Simulation summary

Mg2Sc2Te5 in P4/mmm
functional: r2SCAN+rVV10
magnetic moment: 0.00 μB/atom

NiAl2O5 in P2_1/m
functional: r2SCAN+U
formation energy: -2.35 eV/atom

ReIr2 in I4_1/amd
functional: r²SCAN
formation energy: -0.16 eV/atom

CuSi2N3 in Cmc2_1
functional: HSE
calculated least direct gap: 3.76 eV

FeCo3 in P4/mmm
functional: r²SCAN
energy above competing phases: 15 meV/atom
states at Fermi level: 0.85 per eV per atom

Al2NbVTe6 in P-1
functional: r2SCAN+rVV10
volume: 28.2 Å³/atom

lithium aluminium hydride (LiAlH4) in Pbcn
functional: r²SCAN
volume: 8.0 Å³/atom
lab value: LiAlH4 (P21/c): volume = 11.47 Å³/atom (diffraction)

MnIrB in P-62m
functional: r²SCAN
bulk modulus: 235 GPa

sodium cuprate(III) (NaCuO2) in C2/m
functional: r2SCAN+U
shear modulus: 38 GPa
Young's modulus: 97 GPa

NiZrWN4 in P-1
functional: r²SCAN
formation energy: -0.71 eV/atom

Th3Sb4 in I-43d
functional: r2SCAN+rVV10
density: 9.35 g/cm³
cohesive energy: 5.39 eV/atom

antifluorite Li2S in Fm-3m
functional: HSE
calculated band gap: 4.34 eV

RhRu2O6 in Pnnm
functional: r²SCAN
density: 7.09 g/cm³
energy above competing phases: 6 meV/atom
cohesive energy: 5.03 eV/atom
states at Fermi level: 0.35 per eV per atom

Li3LaAs2 in P-3m1
functional: HSE
calculated least direct gap: 1.36 eV

MnFeHfN3 in Pnma, no spin
functional: r²SCAN
formation energy: -0.65 eV/atom

FeScO3 in Pnma
functional: r²SCAN
density: 4.83 g/cm³
energy above competing phases: 55 meV/atom
cohesive energy: 6.16 eV/atom

LiV2O4 spinel, bands: r2scan, kelvin: 600
functional: r2SCAN+DMFT on the frontier bands at 600 K, paramagnetic
paramagnet's gap by DMFT on the frontier bands: 0.0 eV
paramagnet's lasting local moment along one axis by DMFT on the frontier bands: 1.2 μB

Ge3MoN4 in P-3m1
functional: r²SCAN
density: 6.06 g/cm³
energy above competing phases: 22 meV/atom
cohesive energy: 4.79 eV/atom
states at Fermi level: 0.07 per eV per atom

In2SbTe2 in Cm
functional: r2SCAN+rVV10
formation energy: -0.28 eV/atom

Bi2Mn2O3S2 in I-4m2
functional: r2SCAN+rVV10
shear modulus: 23 GPa
Young's modulus: 64 GPa

BiAuO(SO4) in P2_1/c
functional: r2SCAN+rVV10
volume: 14.7 Å³/atom

Si2Se3 in C2/m
functional: r2SCAN+rVV10
formation energy: -0.45 eV/atom

ScRu3Ge in P2/m
functional: r²SCAN
formation energy: -0.43 eV/atom

V4Pd in I4/m
functional: r2SCAN+rVV10
bulk modulus: 207 GPa

K3LiGe2Si2 in Pnma
functional: r²SCAN
formation energy: -0.25 eV/atom

CrTa2O7 in I-4m2, (001) surface
functional: r²SCAN
surface energy: 0.70 J/m2

RbFe(CO3)2 in R-3
functional: r2SCAN+U
largest atomic moment: 4.06 μB
magnetisation: 0.00 T
lead of parallel spins over the best other order: -17 meV per magnetic atom

Ca2CoO4 in Pnma
functional: r²SCAN
calculated least direct gap: 1.29 eV

Ca2YFeO5 in P63/mmc
functional: r²SCAN
largest atomic moment: 3.69 μB
magnetisation: 0.00 T
lead of parallel spins over the best other order: -202.5 meV per magnetic atom

SrCrSnAs2 in R3m
functional: r²SCAN
magnetic moment: 0.80 μB/atom

LiLa4ScTiO10 in P2_1, (001)-oriented surface
functional: r²SCAN
surface energy: 0.95 J/m2

Mn2ZnC in P6_3/mmc
functional: r²SCAN
density: 6.80 g/cm³
energy above competing phases: 20 meV/atom
cohesive energy: 3.97 eV/atom
states at Fermi level: 0.35 per eV per atom